Computed values

DFT-HSE06 run on Bi3O3S (space group R-3) finished: computed VBM–CBM gap = 0.00 eV
DFT-HSE06 run on Cu2CdSiSe3S (space group Pmn21) finished: computed min. direct gap = 1.82 eV, bandgap calculated with spin–orbit coupling (SOC) = 1.79 eV, crystallographic density Dx = 5.09 g/cm³, energy relative to the most stable decomposition products = 2 meV atom⁻¹
DFT-r2SCAN run on Sc3HfN4 (space group Cmmm) finished: total magnetic moment per atom = 0.00 μB per atom
DFT-r2SCAN run on In3Se2 (space group R-3m) finished: total magnetic moment per atom = 0.00 μB per atom
DFT-r2SCAN run on CaBeO2 (space group P212121) finished: compression modulus = 147 GPa
DFT (r2SCAN) run on CrVO4-type VPO4, start: r²SCAN finished: band gap of the r2SCAN starting point for G0W0 = 0.85 eV
Boltzmann equation in r2SCAN run on MgSr2Na4Si2N6 (space group C2/m) finished: coherence fraction κC/(κP + κC) at 300 K from r2SCAN BTE calculations = 10.00 %, κL anisotropy (max/min) at 300 K from the r²SCAN phonon BTE = 2.29, minimum principal component of κph(300 K) from the BTE at the r²SCAN level = 3.06 W/m·K, mode-averaged phonon linewidth normalized by frequency at 300 K with the r2SCAN meta-GGA = 3.0 %, r²SCAN-calculated mean κph at 300 K = 4.58 W/m·K
G0W0 from r2SCAN run on AlCu5Pd4 (space group P-1) finished: G0W0 quasiparticle lifetime of electrons 2 eV above the Fermi level = 13.2 fs, hot-electron inelastic mean free path at 2 eV calculated with G0W0 = 13.3 nm, hot-electron inelastic mean free path at 5 eV calculated with G0W0 = 2.2 nm, inelastic lifetime τ of 2 eV holes in the G0W0 approximation = 6.8 fs, hot-hole inelastic mean free path λh at 2 eV from one-shot GW = 0.7 nm
r2SCAN+rVV10 run on Bi5Sr8Cl (space group I-4) finished: V/N = 36.3 Å³/atom
DFT-r2SCAN run on PaAs2 (space group P4/nmm) finished: V/N = 21.9 Å³/atom; vs experimental value: volume = 21.33 Å³/atom (diffraction)
r2SCANh run on Nb2ZnBa3O9 (space group P-3m1) finished: E_f = -3.03 eV per atom
DFT-r2SCAN run on Y6TeO12 (space group R-3), (0001) surface finished: surface energy σ = 0.97 J/m²
DFT-r2SCAN run on VSrSe3 (space group P21) finished: total magnetic moment per atom = 0.20 μB per atom
DFT-HSE06 run on ThTe2O6 (space group P21/c) finished: computed min. direct gap = 5.06 eV, bandgap calculated with spin–orbit coupling (SOC) = 4.97 eV
DFT-r2SCAN run on 1T-LiTiS2 (space group P-3m1) finished: crystallographic density Dx = 3.06 g/cm³, energy relative to the most stable decomposition products = -31 meV atom⁻¹, E_coh per atom = 4.68 eV per atom, Fermi-level density of states = 0.31 per eV per atom
Boltzmann equation in r2SCAN run on GaInZnO4 (space group R3m) finished: coherence fraction κC/(κP + κC) at 300 K from r2SCAN BTE calculations = 1.00 %, κL anisotropy (max/min) at 300 K from the r²SCAN phonon BTE = 1.51, minimum principal component of κph(300 K) from the BTE at the r²SCAN level = 16.74 W/m·K, average relative linewidth ⟨Γ/ω⟩ at 300 K from the r2SCAN phonon Boltzmann equation = 1.40 %, Tr(κL)/3 at 300 K from DFT (r2SCAN) and the Boltzmann transport equation = 22.46 W/m·K
DFT-HSE06 run on Ga3InO6 (space group R3) finished: computed min. direct gap = 4.08 eV; vs experimental value: In0.5Ga1.5O3 (alloy, monoclinic beta-Ga2O3 type (dominant), C2/m): band gap = 4.55 eV (film)
DFT-r2SCAN run on GaInCu2S4 (space group I-42m) finished: crystallographic density Dx = 4.61 g/cm³, energy relative to the most stable decomposition products = 3 meV atom⁻¹, E_coh per atom = 3.77 eV per atom
r2SCAN+U with the gap of HSE06, with independent particles run on Fe11Mn13O32 (space group P-1) finished: film extinction coefficient at 248 nm = 0.92, Re(ñ) of the film at 248 nm = 2.22
DFT-r2SCAN run on AuNb2Ta2C3 (space group P63/mmc) finished: Ep,mid/Ep,max of the three principal plasma energies = 1, solar absorption efficiency of a flat surface = 40 %, visible light transmission (VLT) at 10 nm film thickness = 20 %, localised surface plasmon Q factor (−ε1/ε2) for 633 nm light = 0.12, power reflection coefficient at 633 nm = 61 %, ΔR between polarizations at 633 nm = 10 points
r2SCAN, with independent particles run on ThNd3N4 (space group Cmmm) finished: film extinction coefficient at 365 nm = 0.88, Re(ñ) of the film at 365 nm = 2.39
G0W0 from r2SCAN (with r2SCAN's spin-orbit coupling added) run on Lu2MgSe4 (space group Fd-3m) finished: computed min. direct gap (G0W0, incl. SOC) = 2.92 eV, computed Eg,dir − Eg (G0W0+SOC) = 0.00 eV
AMSET without the carriers' screening of phonons (r2SCAN's bands fitted to HSE06's, with spin-orbit coupling) run on GaBe2CuTe4 (space group I-4), temperature: 300, bands: hse06, carriers: holes, doping: 19 finished: p-type Seebeck coefficient S (10¹⁹ cm⁻³, 300 K, AMSET) = 250 μV/K, AMSET-calculated p-type power factor maximized over carrier concentration at 300 K = 13.7 μW/(cm K²), maximum p-type power factor along the best axis at 300 K from AMSET = 13.8 μW/(cm K²), p-type power factor anisotropy at 300 K (AMSET, best-axis peak over worst-axis value at the same doping) = 1.0, maximum p-type thermoelectric figure of merit at 300 K (assumed κL) = 0.33
r2SCAN+rVV10 with independent particles and HSE06's gap, where absorption reaches 1 per μm run on α-SnSe (space group Pnma), gap: HSE06, wavelength: 589, thickness: 500 (remark: by direct transitions alone, 0.36 eV above the indirect gap) finished: threshold energy hν for an absorption coefficient of 1 per micron = 1.40 eV
r2SCAN+rVV10 run on SnHgSr (space group P63mc) finished: a-axis plasma frequency = 1.58 eV, plasma frequency for light polarized along b = 1.58 eV, ħω_p,c = 1.09 eV, highest Drude plasma frequency along any direction = 1.58 eV
DFT-HSE06 run on stannite Cu2HgGeTe4 (space group I-42m), temperature: 300 finished: relative weight of the four-phonon channel in the scattering of phonons that carry heat, from HSE06-based Boltzmann transport at 300 K = 18.4 %, Λ at κ_cum/κL = 0.5 (HSE06 phonon BTE, 300 K) = 109.2 nm
DFT-r2SCAN run on (11-20) Zn2Pd3Sr surface (space group P6/mmm) finished: vacuum work function = 3.66 eV
r2SCAN+U run on Mn3Tl2F8 (space group R-3m) finished: crystallographic density Dx = 5.18 g/cm³, energy relative to the most stable decomposition products = 67 meV atom⁻¹
r2SCAN+rVV10 run on ZnMg3Se4 (space group P-43m) finished: V/N = 25.1 Å³/atom
DFT-r2SCAN run on (112) NiCoLaAs2 surface (space group P4/nmm), spin-unpolarized finished: surface energy σ = 1.14 J/m²
DFT-r2SCAN run on PtSc2Ge (space group P21/m) finished: V/N = 19.1 Å³/atom
DFT-r2SCAN run on IrMn3Zr2 (space group P63/mmc) finished: E_f = -0.45 eV per atom